Task: estimate the the study of doping limits (r2SCAN, against HSE06's band edges) result for MgAl6SiP8 [Pm].
Answer: p-type doping limit relative to the valence band maximum 1.07 eV, n-type doping limit below the CBM 0.70 eV and lower of the n-type and p-type doping limits 0.70 eV

Task: estimate the DFT (r2SCAN) result for the Lu₄ZrN₄ (201̄) surface [C2/m].
Answer: surface energy γ 1.87 J m-2

Q: What does DFT (r2SCAN) give for the SrIr₂P₂ (101̄0) surface [P3₂21] (remark: may be polar)?
A: The surface energy γ is 1.28 J m-2.

Task: estimate the r2SCAN+rVV10 result for Tl₂WO₆ [P321].
Answer: rigidity modulus 29 GPa and Young modulus 80 GPa

Q: What does hybrid DFT (HSE06) give for ordered Ga₀.₇₅Al₀.₂₅Sb₀.₂₅As₀.₇₅ [Pmm2]?
A: The theoretical minimum direct energy gap is 1.08 eV, the theoretical SOC-corrected band gap is 0.99 eV, the density ρ is 4.97 g/cm3 and the energy above the convex hull of competing phases is 23 meV/atom.

Task: estimate the DFT (r2SCAN) result for Ti₃TaNbC₄N [Cm].
Answer: formation enthalpy -1.07 eV atom⁻¹

Task: estimate the DFT (r2SCAN) result for B₈O [R3m].
Answer: net spin moment 0.00 μ_B/atom

Task: estimate the r2SCAN+rVV10 result for HgSn₉Se₁₈ [R3̄m].
Answer: formation enthalpy -0.39 eV atom⁻¹

Task: estimate the r2SCANh result for Li₂Ba₂AgAsTe₂ [P6₃/mmc].
Answer: theoretical energy gap 1.45 eV

Task: estimate the hybrid DFT (HSE06) result for NaSnP [P63mc].
Answer: theoretical energy gap 1.03 eV
Measurements on it find a band gap of 0.95 eV (powder, diffuse reflectance).

Q: What does DFT (r2SCAN) give for the (11-20) surface of LaInO3 [R-3] (remark: perhaps lowered by a distortion)?
A: The surface energy γ is 0.93 J m-2.

Q: What does r2SCAN+rVV10 give for LiPaO₃ [R3̄m]?
A: The bulk modulus B_0 is 158 GPa.

Q: What does DFT (r2SCAN) give for SrZnSi [P6₃/mmc]?
A: The rigidity modulus is 41 GPa and the Young modulus is 99 GPa.

Task: estimate the DFT (r2SCAN) result for Lu₂Re₃Al [P6₃/mmc].
Answer: formation enthalpy -0.40 eV atom⁻¹

Q: What does r2SCAN+U give for Sr7Cu24PtO32 [Cmm2]?
A: The formation enthalpy is -1.27 eV atom⁻¹.

Task: estimate the DFT (r2SCAN) result for Cs₂HfTe₃ [Cmcm].
Answer: formation enthalpy -1.25 eV atom⁻¹

Q: What does DFT (r2SCAN) give for LiCa₂CeSeS₃ [Pnma]?
A: The bulk modulus B_0 is 44 GPa.

Q: What does hybrid DFT (HSE06) give for Cs₃RbTlAl₃S₈ [P1̄]?
A: The theoretical energy gap is 2.66 eV.

Q: What does r2SCAN+rVV10 give for CaSc7In8Te16 [P-1]?
A: The formation enthalpy is -1.00 eV atom⁻¹.

Task: estimate the r2SCAN+rVV10 result for the (110) surface of TiTe4 [P4/mcc].
Answer: WF 4.48 eV

Q: What does an optimally tuned hybrid (PBE-based, with a spin-orbit correction) give for Li2MgHfO4 [P-4m2]?
A: The theoretical optimally tuned hybrid-functional separation between the lowest direct gap and the fundamental gap is 0.25 eV.

Q: What does r2SCAN+rVV10 give for K₃Ba₂La₃Pt₄Zn₄C₁₂ [P3̄m1]?
A: The density ρ is 5.78 g/cm3 and the energy above the convex hull of competing phases is 23 meV/atom.

Task: estimate the DFT (PBEsol) result for the Zr₂N (105) surface [I4₁/amd].
Answer: WF 2.91 eV

Task: estimate the DFT (r2SCAN) result for the Cs₃Ge₁₃Si₄ (100) surface [Fd3̄m].
Answer: surface energy γ 0.37 J m-2